Simulation summary

Calculations on cubic K2MnH6 (space group #225) with MS0 yield a calculated band-gap energy of 3.68 eV.
With r2SCAN, we obtain for a (001)-oriented surface of cubic PdAsS (space group #198) (5.9-Å-thick slab) a calculated band-gap energy of 0.00 eV.
With rVV10, we obtain for WSnS2Se2 (space group Cm) a calculated band-gap energy of 0.00 eV.
Calculations on a (001)-oriented surface of monoclinic Ta2V2C3 (space group #12) (5.0-Å-thick slab) with r2SCAN yield a calculated band-gap energy of 0.00 eV.
With HSE06, we obtain for BaTiH4 (space group R-3m) a calculated band-gap energy of 0.00 eV.
Calculations on a (101)-oriented surface of tetragonal RhAu4 (space group #87) (10.2-Å-thick slab) with PBEsol yield a calculated band-gap energy of 0.00 eV.
With HSE06, we obtain for a (100)-oriented surface of orthorhombic YCoGe2 (space group #63) (6.1-Å-thick slab) a calculated band-gap energy of 0.00 eV.
With r2SCAN, we obtain for a (11-20)-oriented surface of trigonal Mg2Pd3Sb (space group #164) (4.5-Å-thick slab) a calculated band-gap energy of 0.00 eV.
Calculations on a (100)-oriented surface of tetragonal BaMgAg (space group #129) (9.4-Å-thick slab) with HSE06 yield a calculated band-gap energy of 0.00 eV.
When bulk CaSnO3 (R-3) is measured, the band gap is 4.4 eV (powder, optical absorption). With HSE06, we obtain for a (10-11)-oriented surface of ilmenite-type calcium metastannate (13.6-Å-thick slab) a calculated band-gap energy of 3.75 eV.
Calculations on a (100)-oriented surface of tetragonal HfRuPdGa (space group #119) (6.3-Å-thick slab) with PBEsol yield a calculated band-gap energy of 0.00 eV.
With HSE06, we obtain for a (010)-oriented surface of orthorhombic BaMgO2 (space group #62) (6.9-Å-thick slab) (remark: doubtful: the cells may differ in a second way, such as a distortion that only some of them made, so their differences needn't come from the stated change) a calculated band-gap energy of 3.30 eV.